| crystal | symmetry | case | method | remark | highest zone-center phonon frequency [cm⁻¹] | observed |
|---|---|---|---|---|---|---|
| tetragonal AgCd2InS4 | I-42m | - | DFT-r2SCAN | without LO-TO splitting | 313 | - |
| tetragonal LiSr2AuO4 | P4/mmm | - | DFT-r2SCAN | without LO-TO splitting | 629 | - |
| CuAl2-type Ta2Ni | - | (100) in-plane biaxial strain of +1% | SevenNet-l3i5 (machine-learned potential) | without LO-TO splitting | 293 | - |
| tetragonal LaRu2GeP | I4mm | - | DFT-PBEsol | without LO-TO splitting | 368 | - |
| trigonal LaYCN2O2 | P3m1 | at p = 20 GPa | DFT-HSE06 | without LO-TO splitting | 2268 | - |
| monoclinic SnSi3O8 | P2/m | - | DFT-r2SCAN | without LO-TO splitting | 945 | - |
| Heusler Co2MnGa | - | +1.5% axial strain in the [111] direction | DFT-r2SCAN | without LO-TO splitting | 278 | Co2MnGa (Fm-3m): highest zone-centre phonon 260 cm⁻¹ (film, room-temperature infrared reflectance and transmittance) |
| rhombohedral YHfN2 | R-3m | - | PET-OMAD-S (machine-learned potential) | without LO-TO splitting | 558 | - |